Compound & Symmetry & System & Method & Remark & Result & measured \\
\hline
LaScTa2O8 & Cm & neutral vacant O site (Va(O)) (site 4 of 8), 24-atom supercell & DFT (PBE) & - & max. displacement of host atoms 0.388 Å & - \\
FeNi2 & I4/mmm & - & DFT-LDA & - & net magnetization 1.3 μB per atom & FeNi2 (alloy, Fm-3m): saturation moment per atom 1.444 μB (2 K, SQUID) \\
(11-20)-oriented 2H-ScCuO2 surface & - & 6.4-Å-thick slab & DFT (PBE) & - & E_vac − E_VBM 4.3 eV & - \\
(100)-oriented TaNiAl2 surface & I-4m2 & 7.6-Å-thick slab & PW91 & - & calculated bandgap 0.0 eV & - \\
FeS & P4/nmm & neutral S vacancy, 32-atom cell, Fe-rich & r2SCAN+rVV10 & doubtful: it includes the strain energy of another functional's geometry & defect formation enthalpy ΔHf 0.6 eV & - \\
TiHfCN & R3m & - & DFT (PBEsol) & - & cell parameter a 3.126 Å; lattice constant c 15.25 Å; crystallographic density Dx 9.744 g/cm³; average nearest-neighbor distance ⟨dNN⟩ 2.187 Å; smallest interatomic separation 2.159 Å & - \\
Sc2CS & P3m1 & - & r2SCAN meta-GGA & - & calculated bandgap 1.5 eV & - \\
Ge3Si5 & Amm2 & - & r2SCAN meta-GGA & - & incompressibility 88 GPa & - \\